Simulation summary

Calculations on RbY4TaO9 (P21/m) with r2SCAN+rVV10 yield a net magnetic moment μ of 0.0 μ_B/atom.
With r2SCAN+rVV10, we obtain for CuLiP4Rb4Sc2 (I222) a density of 3.36 g cm⁻³, a decomposition energy (negative if stable) of 65 meV/atom and a crystal binding energy relative to isolated atoms of 3.46 eV per atom.
With r2SCAN+rVV10, we obtain for Mo12NbO48SbZr4 (P3) a net magnetic moment μ of 0.0 μ_B/atom.
With HSE06, we obtain for Sr15Ta8MoO24N8 (P1) a computed energy gap of 1.5 eV.
Measurements on Hg (solid, R-3m) find a work function of 4.43 eV (polycrystal, 173 K). With r2SCAN+rVV10, we obtain for the (12-32) surface of α-Hg (R-3m) a workfunction of 4.4 eV.
With r2SCAN with spin-orbit coupling, we obtain for SnSrTe2 (Pm) (temperature: 300, doping: 20) an electron m*_cond at n = 10²⁰ cm⁻³ and 300 K of 0.29 m_e, a maximum n-type power factor at 300 K (τ = 10 fs) of 2.2 μW/(cm K²), a doping-optimised n-type power factor along the most favourable axis at 300 K for a 10 fs scattering time of 3.5 μW/(cm K²), a conductivity effective mass at a hole concentration of 10²⁰ cm⁻³ and 300 K of 0.31 m_e, a maximum p-type power factor at 300 K (τ = 10 fs) of 7.3 μW/(cm K²) and a doping-optimized p-type power factor along the most favorable axis at 300 K for a 10 fs scattering time of 12.8 μW/(cm K²).
With r2SCAN, we obtain for the (010) surface of Dy2ZnGa2O7 (Pnnm) (on: cation) an adsorption energy of NH3 at a cation site of -0.78 eV.
With r2SCAN, we obtain for Hf2N2Te (P-3m1) a volume per atom of 16 A^3/atom.
With r2SCAN, we obtain for AlRh2W7 (P4/mmm) a volume per atom of 15 A^3/atom.
In experiments on TmVO4 (I41/amd), the volume is 12.66 Å³/atom (diffraction). Calculations on TmVO4 (I41/amd) with r2SCAN yield a volume per atom of 13 A^3/atom.
With r2SCAN+rVV10, we obtain for NbO5V (P2_1/m) a formation energy of -2.6 eV per atom.
Calculations on CsGe6Nb24Te24 (P4/m) with r2SCAN+rVV10 yield a modulus of rigidity (G) of 13 GPa and an elastic modulus of 33 GPa.
Calculations on W17InAs2 (I4mm) with r2SCAN yield a net magnetic moment μ of 0.0 μ_B/atom.
Calculations on a Be2S26Zn25(112) slab (Imm2) with r2SCAN yield a specific surface energy of 0.5 J/m^2.
Calculations on Cu2KPaSe4 (C2/m) with r2SCAN yield a modulus of rigidity (G) of 15 GPa and an elastic modulus of 38 GPa.
With r2SCAN+rVV10, we obtain for ordered Hg0.5Cd0.5BeSe2 (I-4) a volume per atom of 22 A^3/atom.
Calculations on Hf9N10Rb (P6_3/mmc) with r2SCAN yield a density of 12.25 g cm⁻³, a decomposition energy (negative if stable) of 23 meV/atom, a crystal binding energy relative to isolated atoms of 7.09 eV per atom and a density of states at the Fermi level of 0.18 per eV per atom.
With r2SCAN+rVV10, we obtain for MoRbSe4Ta (Pmm2) a density of 6.36 g cm⁻³, a decomposition energy (negative if stable) of -16 meV/atom and a crystal binding energy relative to isolated atoms of 4.75 eV per atom.
Calculations on F12MgV2 (P-3) with r2SCAN+U+rVV10 yield an energy barrier for interlayer sliding of 1.46 meV/Å² and a barrier height for layer gliding (at the higher-barrier gap where there are two) of 1.46 meV/Å².
With r2SCAN+rVV10, we obtain for K3Rh9In3Sn8 (Pmm2) a density of 7.17 g cm⁻³, a decomposition energy (negative if stable) of 110 meV/atom, a crystal binding energy relative to isolated atoms of 4.31 eV per atom and a density of states at the Fermi level of 0.53 per eV per atom.
As measured, Li3O4Ta (alloy, Fm-3m) has a band gap of 4.65 eV. With HSE06, we obtain for Li3O4Ta (I-43m) a computed energy gap of 6.1 eV.
With r2SCAN+rVV10, with faces that a learned potential relaxed and DFT didn't, we obtain for Cu2Se4SiSr (P3_121) a nanoparticle formation energy ΔE_f at a size of 5 nm, using slab models relaxed only with a machine-learned interatomic potential of -0.775 eV per atom.
Calculations on Zn on Ga's site in hexagonal InGaO3 (P63/mmc) with r2SCAN, against HSE06's band edges yield an energy separation between the deepest defect level and the nearest band edge of 1.46 eV and an acceptor transition level of the dopant relative to the valence-band maximum of 1.46 eV.
With PBEsol, we obtain for Ca4Sb5 (I4/mmm) a density of 4.95 g cm⁻³, a decomposition energy (negative if stable) of 239 meV/atom and a density of states at the Fermi level of 0.41 per eV per atom.
With r2SCAN+rVV10, we obtain for Mg3Hg4Te3 (P-43n) a volume per atom of 29 A^3/atom.
Calculations on Mg5O9Zn4 (Cmc2_1) with r2SCAN yield a density of 4.12 g cm⁻³, a decomposition energy (negative if stable) of 59 meV/atom and a crystal binding energy relative to isolated atoms of 4.54 eV per atom.
Calculations on K3SbO4 (P2/c) with r2SCAN yield a formation energy of -1.7 eV per atom.
With HSE06, we obtain for AcInO3 (Pnma) a computed direct gap E_g^dir of 3.97 eV, a computed band gap including spin-orbit coupling of 3.97 eV, a density of 8.85 g cm⁻³ and a decomposition energy (negative if stable) of -42 meV/atom.
Calculations on Ba3N39Na6Zr26 (P1) with r2SCAN yield a formation energy of -1.6 eV per atom.
With r2SCAN, we obtain for O4PbZr (P2_1) a B_0 of 150 GPa.
With r2SCAN, we obtain for a N2SrTi(001) slab (P4/nmm) (remark: on (001), with the saddle 0.40 eV below the gas) an E_a(NH3(g) dissociative adsorption, r2SCAN) of 0.00 eV.
With r2SCAN, we obtain for a C27Sc6V26(100) slab (Pm-3m) a specific surface energy of 1.3 J/m^2.